Computed values

At the PET-MAD-S 1.6 (machine-learned potential) level, t-Te shows an atomic volume of 36.5 Å^3/atom. Experiment gives Te (P3121) a volume of 33.77 Å³/atom (diffraction). According to GGA-PBE, W$_2$CrN$_3$ (space group P$\bar{6}$m2) (lattice fixed to that of W$_2$MoN$_3$) has an electronic DOS in a window of about ±0.2 eV centered on the Fermi energy of 0.595 states/eV per atom, a spin polarization around the Fermi energy of 59.59 %, a highest spin magnetic moment among all atomic sites of 2.135 μ_B, a directionally averaged bare plasma frequency of 2.947 eV, a free-carrier plasma energy in the ab plane of 3.239 eV and a directionally averaged resistivity–mean free path product of 16.89 10⁻¹⁶ Ω m². According to GGA-PBE, B2 W$_{0.5}$Mo$_{0.5}$ (-1.5% uniaxial strain parallel to [111]) has an atomic volume of 15.9 Å^3/atom. According to GGA-PBE, Pt$_2$NiGe$_2$ (space group Amm2) (-0.5% uniaxial strain parallel to [100]) has an electronic DOS in a window of about ±0.2 eV centered on the Fermi energy of 0.433 states/eV per atom, a strain energy E$_s$ of 0.095 meV atom⁻¹ and a tension-positive uniaxial stress of -0.558 GPa. At the rev-vdW-DF2 level, rock-salt SnSe (space group Fm-3m) shows an atomic volume of 27.4 Å^3/atom. In the lab, it shows a volume of 27.27 Å³/atom (diffraction). At the PET-OMAD-S (machine-learned potential) level, Hf$_3$GeSi$_2$N$_8$ (space group Pm) (remark: without LO-TO splitting) shows a maximum zone-center phonon frequency (no LO-TO splitting) of 941 cm⁻¹. According to r²SCAN+D3(BJ), Mo4S4SeTe3 (space group Pm) (+1% biaxial strain in the (001) plane) has a first-shell Se bond distance (max.) of 2.552 angstrom and a strain along the (001) plane normal of -0.478 %. At the GGA-PBEsol level, YFe$_5$ (space group P6/mmm) (-1% equibiaxial strain in (0001)) shows a magnetic moment of 1.46 μB per atom. According to DFT-LDA, SrHF (space group F$\bar{4}$3m) has a lowest zone-center optical phonon frequency (negative if imaginary) of 236.0 cm⁻¹, a mean clamped-ion dielectric constant of 2.887, a n$_{avg}$ (long-wavelength limit, mean over directions) of 1.699 and a birefringence Δn (n$_e$ − n$_o$) of 0.000. According to PBE+D3(BJ), LiVNBr (space group P-6m2) (at 4 GPa) has an electronic DOS in a window of about ±0.2 eV centered on the Fermi energy of 0.439 states/eV per atom, a spin polarization around the Fermi energy of -8.22 % and a highest spin magnetic moment among all atomic sites of 0.782 μ_B. According to PET-OMAD-S (machine-learned potential), CoNiGe2 (space group Pmn21) (-2% biaxial strain in the (001) plane) has an atomic volume of 12.7 Å^3/atom. According to PBE+D3(BJ), Se (space group P3$_1$21) (-0.8% equibiaxial strain in (0001)) has a unit-cell edge length a of 4.029 angstrom, a c-axis length of 5.156 angstrom, a mass density of 5.426 g/cc, an average nearest-neighbor distance ⟨d$_{NN}$⟩ of 2.449 angstrom, a shortest Se–neighbor distance in the first coordination shell of 2.449 angstrom and a first-shell Se bond distance (max.) of 2.449 angstrom. When unstrained Se (hexagonal-rhombohedral (grey, metallic), P3121) is measured, the density is 4.82 g/cm³. When unstrained Se (trigonal (A8), P3121) is measured, a = 4.364, c = 4.959 Å. At the GGA-PBEsol level, InGa2AlO6 (space group R3) (-3% biaxial strain in the (0001) plane) shows an average electron effective mass of 0.26 m₀. At the PBE+U level, tusionite (MnB$_2$SnO$_6$) shows a unit-cell edge length a of 4.835 angstrom and a c-axis length of 15.58 angstrom. When it is measured, a = 4.781, c = 15.381 Å (diffraction). At the GGA-PBEsol level, schreibersite (Fe$_3$P) (+0.5% uniaxial strain parallel to [001]) shows a magnetic moment of 1.30 μB per atom. When unstrained Fe3P (I-4) is measured, the saturation moment per atom is 1.381 μB (magnetization extrapolated to infinite field and 0 K). According to GGA-PBE, Nb$_2$O$_5$ (space group Pbam) (remark: doubtful) has an orientationally averaged effective hole mass (harmonic average) of 5.046 m₀. At the DFT-LDA level, Sn4S5Se3 (space group R3m) (+0.8% biaxial strain in the (0001) plane) shows an average electron effective mass of 0.33 m₀. According to vdW-DF-C09, S (space group Pm$\bar{3}$m) (+1% uniaxial strain parallel to [111]) (remark: doubtful: the k-mesh, or the interpolation on it, may be too coarse) has an atomic volume of 16.9 Å^3/atom. As measured, unstrained S (Fddd) has a volume of 25.76 Å³/atom (298 K, diffraction). At the GGA-PBEsol level, a sheet of LiBr (+0.8% biaxial strain in its plane) shows a lowest zone-center optical phonon frequency (negative if imaginary) of 61.97 cm⁻¹. According to rigid-ion Morse (force field), TiO$_2$ (space group P4$_2$/mnm) (lattice fixed to that of SnO$_2$) (remark: without LO-TO splitting) has a maximum zone-center phonon frequency (no LO-TO splitting) of 734 cm⁻¹. Experimentally, unstrained TiO2 (rutile, P42/mnm) has a highest zone-centre phonon of 826 cm⁻¹ (Raman). According to GGA-PBE, La$_4$HfTi$_3$O$_{14}$ (space group R$\bar{3}$m) (-3.6% equibiaxial strain in (0001)) has an atomic volume of 12.9 Å^3/atom. At the Stillinger-Weber (force field) level, CdZn3SeTe3 (space group P3m1) (at 3 GPa) shows an atomic volume of 26.8 Å^3/atom. At the GGA-PBEsol level, Ga3PAsSb (space group Cm) shows a mean Ga-site bond distance (CN = 4) of 2.486 angstrom. At the r2SCAN meta-GGA level, a two-dimensional (2D) nanosheet of SnSiSSe$_3$ (both in-plane lattice constants changed by +2.4%) shows an average nearest-neighbor distance ⟨d$_{NN}$⟩ of 2.508 angstrom, a geometric thickness (center to center of the outermost atoms) of 3.018 angstrom, a shortest Sn–neighbor distance in the first coordination shell of 2.619 angstrom and a first-shell Sn bond distance (max.) of 2.716 angstrom.